Calculated properties

zinc-blende GaSb / r2SCAN (remark: without LO-TO splitting) / maximum zone-center phonon frequency (no LO-TO splitting) 224 cm-1; vs measured: highest zone-centre phonon 226 cm⁻¹ (by Raman scattering, on a bulk sample)
MgSeO4 (I-4) / PET-OMAD-S (machine-learned potential) / V/N 19 Å³ per atom
LiAgO2 (#12) / MS-PBEl / formation energy from the elements -0.8 eV per atom
ordered IrGa0.75Al0.25 (#123) / r²SCAN-L / DOS within ~0.2 eV of EF 0.361 states/eV per atom
ZrBiSe (#71), on the lattice of ZrSbSe / HSE06 / theoretical VBM–CBM gap 0.0 eV
Cu2ZrP2 (#164) / r2SCAN / mass per unit volume 6.042 g cm⁻³ / ⟨dNN⟩ 2.374 angstrom / lattice parameter a 3.800 angstrom / unit-cell parameter c 6.160 angstrom / average of the 7 shortest interatomic distances from the P site 2.476 angstrom
NbCu2Pt (P4/mmm) / LAK / DOS within ~0.2 eV of EF 1.015 states/eV per atom / ⟨vF⟩ 3.687 10⁵ m/s
TiPtPd2 (#63) / SOGGA11 / DOS within ~0.2 eV of EF 0.359 states/eV per atom
BiAlO2S (#99) / LDA / lowest zone-center optical phonon frequency (negative if imaginary) 133.8 cm-1
NiSe2 (#164) / LDA / DOS within ~0.2 eV of EF 0.470 states/eV per atom / ⟨vF⟩ 5.418 10⁵ m/s
Sc2PbSnO6 (#146) / SG4 / V/N 13 Å³ per atom
Ti3Mo3Ge2Si (#189), +2% uniaxial strain along [0001] / r2SCAN (remark: without LO-TO splitting) / maximum zone-center phonon frequency (no LO-TO splitting) 446 cm-1